Simulation summary

ScHf2Cl7 [P312] was studied in HSE06, where its theoretical bandgap energy equals 0.4 eV.

Within HSE06, CuGaPoTe3Zn2 [Pmn2_1] is found to have a theoretical bandgap energy of 1.4 eV.

Within r2SCAN+rVV10, cotunnite-type F2Pb (no spin) is found to have a theoretical bandgap energy of 4.6 eV. Experiment gives F2Pb (Fm-3m) a band gap of 5.84 eV (298 K, reflectance).

F4H3OY [Cc] was studied in PBE, where its theoretical bandgap energy equals 7.1 eV.

Within HSE06, CuHfNS [R-3m] is found to have a theoretical bandgap energy of 1.8 eV.

Within r2SCAN, m-HfO2 is found to have a theoretical bandgap energy of 4.5 eV. Experiment gives it a band gap of 5.8 eV (monoclinic).

Within HSE06, F2I2Sn [Cmce] is found to have a theoretical bandgap energy of 1.3 eV.

BiLiTe2 [P-3m1] was studied in HSE06, where its theoretical bandgap energy equals 1.4 eV.

Within r2SCAN, LuO4Ta [I4_1/a] is found to have a theoretical bandgap energy of 4.9 eV.

Within r2SCAN, AlNi12 [R-3] is found to have a theoretical bandgap energy of 0.0 eV.

C4H4I2 [P-1] was studied in r2SCAN+D4, where its theoretical bandgap energy equals 2.8 eV.

Within HSE06, AgCuF5 [P-1] is found to have a theoretical bandgap energy of 2.1 eV.

Within r2SCAN+U+rVV10, CoTcO4 [Cmmm] is found to have a theoretical bandgap energy of 0.0 eV.

Within HSE06, BaCaMgTe2Se [Cmcm] is found to have a theoretical bandgap energy of 2.3 eV.

Cl4CoV [Cmcm] was studied in r2SCAN+rVV10, where its theoretical bandgap energy equals 0.8 eV.

Ag2HgI4 [I-4] was studied in HSE06, where its theoretical bandgap energy equals 2.2 eV. Measurements on Ag2HgI4 (I-4) find a band gap of 2.45 eV (nanostructure, diffuse reflectance).